orthorhombic Si2CGe [No. 31]; DFT (PBEsol); lattice parameter along the a axis: 3.379 angstrom; length of lattice vector b: 7.147 angstrom; cell length c: 4.864 angstrom; mass per unit volume: 3.981 g/cm³; average distance from each atom to its closest neighbor: 2.015 angstrom
monoclinic ordered Hf0.75Ti0.25S2 [No. 10], (001) in-plane biaxial strain of +0.75%; PBE+D3(BJ); lattice parameter along the a axis: 6.184 angstrom; length of lattice vector b: 3.575 angstrom; cell length c: 11.36 angstrom; mass per unit volume: 5.550 g/cm³; average distance from each atom to its closest neighbor: 2.498 angstrom; shortest Hf–X distance (X in the first shell): 2.529 angstrom
Pd3Sn [P-6m2], -1.2% biaxial strain in the (0001) plane; DFT-LDA; lattice parameter along the a axis: 2.968 angstrom; cell length c: 8.393 angstrom; mass per unit volume: 11.36 g/cm³; average distance from each atom to its closest neighbor: 2.692 angstrom; shortest Pd–X distance (X in the first shell): 2.676 angstrom; maximum first-shell Pd–neighbour separation r_max: 2.968 angstrom
tetragonal Cr2FeRuN [No. 123], at 4.5 GPa; DFT (PBEsol); lattice parameter along the a axis: 3.748 angstrom; cell length c: 3.652 angstrom; mass per unit volume: 8.899 g/cm³; average distance from each atom to its closest neighbor: 2.003 angstrom; shortest N–X distance (X in the first shell): 1.826 angstrom; maximum first-shell N–neighbour separation r_max: 1.874 angstrom
hexagonal Zr6NiTe2 [No. 189]; DFT (PBEsol); lattice parameter along the a axis: 7.644 angstrom; cell length c: 3.662 angstrom; mass per unit volume: 7.716 g/cm³; average distance from each atom to its closest neighbor: 2.792 angstrom; shortest Zr–X distance (X in the first shell): 2.590 angstrom; maximum first-shell Zr–neighbour separation r_max: 3.269 angstrom
orthorhombic Ti2VO5 [No. 63]; PBE+U; lattice parameter along the a axis: 3.793 angstrom; length of lattice vector b: 9.891 angstrom; cell length c: 10.20 angstrom
antiperovskite Cr3GaN; DFT (PBE); lattice parameter along the a axis: 3.822 angstrom; mass per unit volume: 7.130 g/cm³; average distance from each atom to its closest neighbor: 2.069 angstrom; shortest Cr–X distance (X in the first shell): 1.911 angstrom; maximum first-shell Cr–neighbour separation r_max: 1.911 angstrom [observed: a = 3.879 Å (cubic antiperovskite)]
orthorhombic strontium diiodide (SrI2) [No. 62], -1.5% [100] uniaxial strain; DFT (PBE); lattice parameter along the a axis: 12.38 angstrom; length of lattice vector b: 5.072 angstrom; cell length c: 8.538 angstrom; mass per unit volume: 4.229 g/cm³; average distance from each atom to its closest neighbor: 3.365 angstrom; shortest Sr–X distance (X in the first shell): 3.339 angstrom [observed: SrI2 (Pnma): a = 12.328, b = 4.92, c = 8.384 Å (diffraction, on the paper's own axes); unstrained SrI2 (Pbca): density 4549 kg/m³ (298 K)]
triclinic CuMnO2 [No. 2], +1.5% [001] uniaxial strain; DFT (PBE); lattice parameter along the a axis: 2.878 angstrom; length of lattice vector b: 3.170 angstrom; cell length c: 6.017 angstrom; mass per unit volume: 5.271 g/cm³; average distance from each atom to its closest neighbor: 1.875 angstrom; shortest Cu–X distance (X in the first shell): 1.857 angstrom [observed: CuMnO2 (P-1): a = 2.88 Å (2 K, neutron powder diffraction, on the paper's own axes); unstrained CuMnO2 (crednerite, C2/m): density 5.3 g/cm³]
tetragonal ordered Sr0.5Ca0.5FeO2 [No. 139]; DFT (PBE); lattice parameter along the a axis: 5.504 angstrom; cell length c: 6.759 angstrom; mass per unit volume: 4.921 g/cm³; average distance from each atom to its closest neighbor: 2.104 angstrom
ThCu4Al8 [I4/mmm]; DFT (PBEsol); lattice parameter along the a axis: 8.832 angstrom; cell length c: 5.111 angstrom; mass per unit volume: 5.848 g/cm³; average distance from each atom to its closest neighbor: 2.633 angstrom
orthorhombic ordered Na0.5Li0.5GaSe2 [No. 20], +1.5% [010] uniaxial strain; DFT (PBEsol); lattice parameter along the a axis: 9.209 angstrom; length of lattice vector b: 9.794 angstrom; cell length c: 9.104 angstrom; mass per unit volume: 3.925 g/cm³; average distance from each atom to its closest neighbor: 2.463 angstrom; shortest Li–X distance (X in the first shell): 2.555 angstrom
rhombohedral Co3Au3Sn2 [No. 160], at 2 GPa; DFT-LDA; lattice parameter along the a axis: 4.081 angstrom; cell length c: 26.63 angstrom; mass per unit volume: 13.04 g/cm³; average distance from each atom to its closest neighbor: 2.538 angstrom; shortest Sn–X distance (X in the first shell): 2.546 angstrom; maximum first-shell Sn–neighbour separation r_max: 2.999 angstrom
rhombohedral ordered Si0.5Ge0.5 [No. 166], (0001) in-plane biaxial strain of +1%; DFT (PBEsol); lattice parameter along the a axis: 3.972 angstrom; cell length c: 19.14 angstrom; mass per unit volume: 3.837 g/cm³; average distance from each atom to its closest neighbor: 2.386 angstrom; shortest Ge–X distance (X in the first shell): 2.423 angstrom; maximum first-shell Ge–neighbour separation r_max: 2.466 angstrom
triclinic ordered Mg0.75Zn0.25SiN2 [No. 1]; DFT (PBEsol); lattice parameter along the a axis: 5.006 angstrom; length of lattice vector b: 5.267 angstrom; cell length c: 6.409 angstrom; mass per unit volume: 3.564 g/cm³; average distance from each atom to its closest neighbor: 1.824 angstrom
monoclinic Sn2SiGe3 [No. 8]; r2SCAN meta-GGA; lattice parameter along the a axis: 13.85 angstrom; length of lattice vector b: 4.196 angstrom; cell length c: 5.951 angstrom; mass per unit volume: 5.132 g/cm³; average distance from each atom to its closest neighbor: 2.483 angstrom; β angle of the conventional unit cell: 115.2 degrees
tetragonal caesium superoxide [No. 139], at 0.5 GPa; DFT (PBE); lattice parameter along the a axis: 4.421 angstrom; cell length c: 7.296 angstrom; mass per unit volume: 3.840 g/cm³; average distance from each atom to its closest neighbor: 1.891 angstrom; shortest Cs–X distance (X in the first shell): 2.973 angstrom; maximum first-shell Cs–neighbour separation r_max: 3.198 angstrom [observed: CsO2 (C11a, I4/mmm) at ambient pressure: density 3.77 g/cm³; CsO2 (tetragonal, I4/mmm) at ambient pressure: a = 6.293 Å]
tetragonal Ti2Ru3RhAl2 [No. 123], (001) in-plane biaxial strain of -1%; r2SCAN meta-GGA; lattice parameter along the a axis: 3.015 angstrom; cell length c: 12.11 angstrom; mass per unit volume: 8.381 g/cm³; average distance from each atom to its closest neighbor: 2.574 angstrom; shortest Al–X distance (X in the first shell): 2.562 angstrom; maximum first-shell Al–neighbour separation r_max: 3.015 angstrom
Ni3Ag3Sn2 [Pm], +1% biaxial strain in the (001) plane; DFT (PBEsol); lattice parameter along the a axis: 5.434 angstrom; length of lattice vector b: 4.297 angstrom; cell length c: 5.385 angstrom; mass per unit volume: 9.908 g/cm³; average distance from each atom to its closest neighbor: 2.603 angstrom; shortest Ag–X distance (X in the first shell): 2.580 angstrom
inverse Heusler Fe2NiSi, at 5 GPa; DFT (PBEsol); lattice parameter along the a axis: 5.524 angstrom; mass per unit volume: 7.820 g/cm³; average distance from each atom to its closest neighbor: 2.392 angstrom; shortest Fe–X distance (X in the first shell): 2.392 angstrom; maximum first-shell Fe–neighbour separation r_max: 2.392 angstrom; volume change: -2.171 % [observed: Fe2NiSi (inverse Heusler, Hg2CuTi type, F-43m) at ambient pressure: a = 5.671 Å (XRD refinement)]
tetragonal GeSc2Se2Te2 [No. 119]; DFT (PBEsol); lattice parameter along the a axis: 5.598 angstrom; cell length c: 11.43 angstrom; mass per unit volume: 5.336 g/cm³; average distance from each atom to its closest neighbor: 2.771 angstrom; shortest Ge–X distance (X in the first shell): 2.802 angstrom; maximum first-shell Ge–neighbour separation r_max: 2.895 angstrom
tetragonal Hf2TiC3 [No. 139]; r2SCAN meta-GGA; lattice parameter along the a axis: 3.224 angstrom; cell length c: 13.61 angstrom; mass per unit volume: 10.35 g/cm³; average distance from each atom to its closest neighbor: 2.222 angstrom
rhombohedral PtCoOSe [No. 160], +2.25% [1-100] uniaxial strain; DFT (PBE); lattice parameter along the a axis: 3.188 angstrom; cell length c: 19.94 angstrom; mass per unit volume: 10.07 g/cm³; average distance from each atom to its closest neighbor: 2.075 angstrom; shortest Pt–X distance (X in the first shell): 1.994 angstrom; maximum first-shell Pt–neighbour separation r_max: 1.994 angstrom
WMoS2Se2 [Cm], -1% biaxial strain in the (100) plane; PBE+D3(BJ); lattice parameter along the a axis: 25.56 angstrom; length of lattice vector b: 3.181 angstrom; cell length c: 5.506 angstrom; mass per unit volume: 7.614 g/cm³; average distance from each atom to its closest neighbor: 2.440 angstrom; shortest Mo–X distance (X in the first shell): 2.398 angstrom